Computed values

| Formula | Space group | System | Functional | Result | experiment |
|---|---|---|---|---|---|
| α-SnS | Pnma | -2.4% (100) biaxial strain | rVV10 | lattice constant a 11.67 Å; lattice constant b 3.967 Å; lattice constant c 4.328 Å; density 5.000 g/cm³; mean distance to the nearest neighbour 2.688 Å; shortest distance from Sn to its first shell of neighbours 2.688 Å | SnS (Pnma): a = 11.19, b = 3.98, c = 4.33 Å (295 K, synchrotron powder XRD, on the paper's own axes); unstrained SnS (herzenbergite, Pnma): density = 5.197 g/cm³ (calculated from cell, X-ray) |
| FeSi | Pm-3m | - | GGA-PBE | density 6.547 g/cm³; mean distance to the nearest neighbour 2.400 Å; lattice constant a 2.771 Å; shortest distance from Fe to another atom 2.400 Å | FeSi (P213): density = 6.1 g/cm³; FeSi (Pm-3m): a = 2.77 Å (film, X-ray diffraction) |
| Ca2CuO2Cl2 | I4/mmm | - | PBE+D3(BJ) | density of states within about 0.2 eV of the Fermi level 0.126 states/eV per atom | - |
| ordered GeS0.25Se0.75 | Pm | (001) plane strained biaxially by +3.6%, remaining dimensions unchanged | LDA | hole mass (harmonic mean over directions) 0.611 m_e | - |